Computed values

Crystal  Space group  Case  Theory  Cell volume per atom [Å³/atom]  lab value
GaIn2LuN4  P3m1  -  MS0  14.8  -
HgCu3O2  P2  -  DFT-PBEsol  14.5  -
AlAu2Ca  P6_3/mmc  -  BLYP  22.2  -
GaAlB2Sb4  Amm2  -  PET-OMAD-S (machine-learned potential)  22.9  -
ZnMgLa2N  P4/mmm  at 4.5 GPa  DFT (LDA)  20.2  -
LuLa3Se4F4  Imm2  -  PET-MAD-S 1.6 (machine-learned potential)  25.1  -
TaN  P-62m  -  r2SCAN+D3(BJ)  11.3  volume = 11.34 Å³/atom (diffraction)
CdAs2 (cadmium diarsenide)  I4_122  -1.5% uniaxial strain along [110]  DFT-HSE06  25.2  -
Ta2Si (ditantalum silicide)  P-3m1  -3% biaxial strain in the (10-10) plane  MACE-MPA-0 (machine-learned potential)  16.7  -
tetragonal calcium wolframate  -  -  r2SCAN-L  13.0  volume = 13.04 Å³/atom (298 K, diffraction)
PtCoF6  R-3  at 3 GPa  DFT-PBEsol  11.6  PtCoF6 (R-3) at ambient pressure: volume = 12.46 Å³/atom (diffraction)
Bi3In4Sb  P-43m  -  PET-OMat-S (machine-learned potential)  39.4  -
Al3In2P5  I-4m2  at 1 GPa  DFT-HSE06  22.2  -
Ga2Al2Ba  I4/mmm  -  rev-vdW-DF2  22.9  -
RhTi2Mg  P4mm  at 6 GPa  revTPSS  15.5  -
GaTaHfC  P-3m1  -1% biaxial strain in the (11-20) plane  DFT-HSE06  14.9  -